First-principles data

Within GW (G₀W₀@PBE), ordered GaP₀.₂₅As₀.₇₅ in R3m is found to have a calculated minimum direct band gap of 1.625 eV. Measurements on GaP0.25As0.75 (alloy, F-43m) find a band gap of 1.72 eV (film, photoluminescence). Within HSE, α-germanium selenide is found to have a calculated minimum direct band gap of 1.439 eV. Measurements on it find a smallest direct gap of 1.15 eV (single crystal, room-temperature absorption). HfZrTi₂O₈ in C222 was studied in HSE, where its calculated minimum direct band gap equals 3.780 eV. ordered In₀.₅Ga₀.₅S in P6₃mc (on the lattice of InGaSe2) was studied in PBE0@PBE, where its calculated minimum direct band gap equals 1.869 eV. zirconium silicate in Ima2 was studied in GGA-PBEsol, where its calculated minimum direct band gap equals 4.530 eV. Within HSEsol, InGa₂ScN₄ in P3m1 (+0.5% uniaxial strain along [0001]) is found to have a calculated minimum direct band gap of 2.189 eV. InGaPAs in Cm was studied in r²SCAN+D3(BJ), where its calculated minimum direct band gap equals 0.877 eV. Within GGA-PBEsol, ScGaP₂O₈ in P4̄ (+1% biaxial strain in the (001) plane) is found to have a calculated minimum direct band gap of 5.014 eV.